DFT results

* LiNdSe$_{2}$ (R-3m, No. 166): MS1 atomic volume 24.7 A^3/atom
* α-Ga$_{4}$GeO$_{8}$ (C2/m, No. 12), ε_[010] = +1.5%, uniaxial: r2SCAN atomic volume 11.0 A^3/atom [observed: unstrained Ga4GeO8 (C2/m): volume 10.84 Å³/atom (diffraction)]
* Ca$_{3}$La$_{6}$BC$_{2}$Ge$_{3}$ (C2/m, No. 12): MACE-MPA-0 (machine-learned potential) atomic volume 26.1 A^3/atom
* PdCoIn$_{4}$ (P4/mmm, No. 123): MS-PBEl atomic volume 20.6 A^3/atom
* Sn6GeSi5 (P3m1), -1.5% biaxial strain in the (11-20) plane: GFN1-xTB (tight binding) atomic volume 27.2 A^3/atom
* InAl$_{2}$NP$_{2}$ (P3m1, No. 156): PET-OMat-S (machine-learned potential) atomic volume 18.8 A^3/atom
* CoFeBi$_{2}$O$_{8}$ (Cmmm, No. 65), at a pressure of 1.5 GPa: PBEsol atomic volume 11.5 A^3/atom
* BaCa$_{2}$Sn (Cmcm, No. 63), -0.8% (001) biaxial strain: HISS atomic volume 40.5 A^3/atom